## Cd<sub>6</sub>S<sub>2</sub>Te<sub>3</sub>Se (P1)
r2SCAN results
remark: without LO-TO splitting
maximum zone-center phonon frequency (no LO-TO splitting): 264 1/cm

## Hf<sub>2</sub>C (P-3m1), constrained to the Ta<sub>2</sub>C lattice
r2SCAN results
remark: without LO-TO splitting
maximum zone-center phonon frequency (no LO-TO splitting): 642 1/cm

## ordered Mg<sub>0.5</sub>Zn<sub>0.5</sub>SiSb<sub>1.5</sub>P<sub>0.5</sub> (P1)
HSE06 results
remark: without LO-TO splitting
maximum zone-center phonon frequency (no LO-TO splitting): 443 1/cm

## NbB<sub>4</sub> (Immm)
r2SCAN results
remark: without LO-TO splitting
maximum zone-center phonon frequency (no LO-TO splitting): 813 1/cm

## In<sub>2</sub>YCsBr<sub>6</sub> (R3)
HSE06 results
remark: without LO-TO splitting
maximum zone-center phonon frequency (no LO-TO splitting): 176 1/cm

## Si<sub>2</sub>CGe (P6<sub>3</sub>mc)
PET-MAD-S 1.6 (machine-learned potential) results
remark: without LO-TO splitting
maximum zone-center phonon frequency (no LO-TO splitting): 770 1/cm

## CoLa (R-3m)
r2SCAN results
remark: without LO-TO splitting
maximum zone-center phonon frequency (no LO-TO splitting): 231 1/cm

## ordered In<sub>0.75</sub>Ga<sub>0.25</sub>Te<sub>0.25</sub>S<sub>0.75</sub> (Pm), +1.5% (001) biaxial strain, out-of-plane dimension fixed
r2SCAN results
remark: without LO-TO splitting
maximum zone-center phonon frequency (no LO-TO splitting): 334 1/cm

## NiAs-type niobium monosulfide
vdW-DF3-opt1 results
remark: without LO-TO splitting
maximum zone-center phonon frequency (no LO-TO splitting): 390 1/cm

## molybdenum(III) oxide (R-3c)
PBEsol results
remark: without LO-TO splitting
maximum zone-center phonon frequency (no LO-TO splitting): 725 1/cm

## BiCuSrTe<sub>3</sub> (P2<sub>1</sub>/m)
r2SCAN results
remark: without LO-TO splitting
maximum zone-center phonon frequency (no LO-TO splitting): 163 1/cm

## Hf<sub>3</sub>BN<sub>2</sub> (Immm)
HSE06 results
remark: without LO-TO splitting
maximum zone-center phonon frequency (no LO-TO splitting): 688 1/cm

## ordered CsMgP<sub>0.5</sub>Sb<sub>0.5</sub> (P4mm)
PBEsol results
remark: without LO-TO splitting
maximum zone-center phonon frequency (no LO-TO splitting): 289 1/cm

## ordered Ba<sub>0.25</sub>Sr<sub>0.5</sub>Ca<sub>0.25</sub>Te (P2/m)
PBEsol results
remark: without LO-TO splitting
maximum zone-center phonon frequency (no LO-TO splitting): 167 1/cm

## lithium hexafluoroarsenate (Fm-3m), constrained to the LiPF<sub>6</sub> lattice
PBEsol results
remark: without LO-TO splitting
maximum zone-center phonon frequency (no LO-TO splitting): 715 1/cm
measured: unstrained LiAsF6 (R-3): highest zone-centre phonon 712 cm⁻¹ (powder, infrared absorption)

## SrCu2O2 (I41/amd)
PBEsol results
remark: without LO-TO splitting
maximum zone-center phonon frequency (no LO-TO splitting): 612 1/cm

## SnPd<sub>5</sub>As (P4/mmm)
PBEsol results
remark: without LO-TO splitting
maximum zone-center phonon frequency (no LO-TO splitting): 237 1/cm

## NiPtRhW (I-4m2)
PET-OMat-S (machine-learned potential) results
remark: without LO-TO splitting
maximum zone-center phonon frequency (no LO-TO splitting): 220 1/cm

## WV3N4 (P3m1)
HSE06 results
remark: without LO-TO splitting
maximum zone-center phonon frequency (no LO-TO splitting): 807 1/cm

## Mg2SO (Cmmm), +5.4% shear strain between [010] and [100]
PBEsol results
remark: without LO-TO splitting
maximum zone-center phonon frequency (no LO-TO splitting): 534 1/cm

## CuSi<sub>2</sub>P<sub>3</sub> (Imm2)
PBEsol results
remark: without LO-TO splitting
maximum zone-center phonon frequency (no LO-TO splitting): 516 1/cm

## Cu2ZnBr4 (P-42m), at 1.5 GPa
GFN1-xTB (tight binding) results
remark: without LO-TO splitting
maximum zone-center phonon frequency (no LO-TO splitting): 205 1/cm

## AlB2-type ZrB2 (P6/mmm), -2.4% uniaxial strain along [1-100]
r2SCAN results
remark: without LO-TO splitting
maximum zone-center phonon frequency (no LO-TO splitting): 845 1/cm

## Ru<sub>3</sub>Ni (C2/m)
HSE06 results
remark: without LO-TO splitting
maximum zone-center phonon frequency (no LO-TO splitting): 242 1/cm

## TiMoWC<sub>3</sub> (P-6)
PBEsol results
remark: without LO-TO splitting
maximum zone-center phonon frequency (no LO-TO splitting): 669 1/cm

## CuRhTi (C2/c)
PBEsol results
remark: without LO-TO splitting
maximum zone-center phonon frequency (no LO-TO splitting): 288 1/cm

## InGa6P7 (R3m), -2% biaxial strain in the (0001) plane
MACE-MPA-0 (machine-learned potential) results
remark: without LO-TO splitting
maximum zone-center phonon frequency (no LO-TO splitting): 372 1/cm

## Al<sub>2</sub>Mo (P2/m)
PET-MAD-S 1.6 (machine-learned potential) results
remark: without LO-TO splitting
maximum zone-center phonon frequency (no LO-TO splitting): 366 1/cm

## ordered Ge<sub>0.5</sub>Si<sub>2.5</sub>C (Pmm2)
LDA results
remark: without LO-TO splitting
maximum zone-center phonon frequency (no LO-TO splitting): 662 1/cm

## AlIn<sub>4</sub>CuS<sub>8</sub> (P-42m)
HSE06 results
remark: without LO-TO splitting
maximum zone-center phonon frequency (no LO-TO splitting): 446 1/cm

## barium diselenide (I4/mcm)
PBEsol results
remark: without LO-TO splitting
maximum zone-center phonon frequency (no LO-TO splitting): 257 1/cm

## Ag<sub>5</sub>Co (P4/mmm)
MACE-MPA-0 (machine-learned potential) results
remark: without LO-TO splitting
maximum zone-center phonon frequency (no LO-TO splitting): 170 1/cm